DFT results

formula; symmetry; system; method; remark; formation energy per atom [eV per atom]; measured
CdInSbSe; R3m; -; PBEsol; -; -0.3; -
B₄YZr; P6/mmm; superlattice period 1 + 1; MACE-MPA-0 (machine-learned potential); -; -0.8; -
ordered InP₀.₂₅As₀.₅Sb₀.₂₅; P4̄m2; -; LDA; -; -0.2; -
L12 Rh₃Sc; -; -; rVV10; -; -0.6; formation enthalpy = -206.8 kJ/mol (powder, direct synthesis calorimetry)
Eu4PtPd; C2/m; -; HSE06; -; -0.6; -
N₃Ta₄V₂; C2/m; -; r2SCAN; -; -1.0; -
CsLaTi2O6; C2/m; -; PBEsol; -; -3.0; -
SeTeTi₃; Cmcm; -; LDA; doubtful: it includes the strain energy of another functional's geometry; -0.8; -
AsGe₅Nb₃; C2; -; PET-MAD-S 1.6 (machine-learned potential); -; -0.3; -
Cd₃Hg₄Mg₄Zn; P4̄3m; -; HSE06; -; 0.0; -
Zr4RuCu; P4/mmm; -; revTPSS; -; -0.3; -
Ag₃Ca₂; Immm; -; r²SCAN+rVV10; -; -0.3; -
TaNi2Al; Fm-3m; -; RPA@PBEsol; doubtful: it includes the strain energy of another functional's geometry; -0.4; -
RbBrF₆ (rubidium hexafluorobromate); R3̄m; -; r2SCAN; -; -1.6; -
BeHg3Te4; I-42m; -; PET-OMat-S (machine-learned potential); -; -0.2; -
Al₅InN₆; P31m; -; PBEsol; -; -1.3; -
CHf₂N₂V; Imm2; -; PBEsol; "not the ground state; doubtful"; -1.3; -
ordered Mg₀.₂Zn₀.₈S₀.₈Se₀.₂; R3m; -; LDA; doubtful: it includes the strain energy of another functional's geometry; -0.9; -
Ge₃N₂O₃; Cmcm; -; MACE-MPA-0 (machine-learned potential); -; -0.9; -
AlInSe₃; Cc; -; PBEsol; -; -0.6; -
BaAu2O4; I41/a; -; PBEsol+D3; doubtful: it includes the strain energy of another functional's geometry; -1.2; -
AsGa₃P₂; I4̄m2; -; SCAN+rVV10; -; -0.4; -
Ba6S5; C2/m; -; revTPSS; doubtful: it includes the strain energy of another functional's geometry; -2.0; -
ordered Sr₀.₅Ca₀.₅AgNiSi₂; C222; -; r2SCAN; -; -0.3; -